Simulation summary

Sc4HfZrIn2 (space group I4/mmm); DFT-LDA; V/N: 21.3 Å^3/atom
monoclinic La4NiPt3Si4 (space group #5), at 0.5 GPa; MACE-MPA-0 (machine-learned potential); V/N: 22.0 Å^3/atom
cubic Li3N (trilithium nitride) (space group #221); HISS; V/N: 14.1 Å^3/atom [experiment: Li3N (P6/mmm): volume 11.36 Å³/atom (diffraction)]
monoclinic Rb2BiSbO4 (space group #5); r2SCAN meta-GGA; V/N: 21.2 Å^3/atom
MgV2S6 (space group C2/m); PET-OMAD-S (machine-learned potential); V/N: 22.4 Å^3/atom
monoclinic Pb3STe2 (space group #12); r2SCAN meta-GGA; V/N: 31.9 Å^3/atom
Cs4IrO4 (space group C2/m); DFT (PBEsol); V/N: 24.0 Å^3/atom
monoclinic Y4N2BrCl5 (space group #8); r2SCAN meta-GGA; V/N: 23.4 Å^3/atom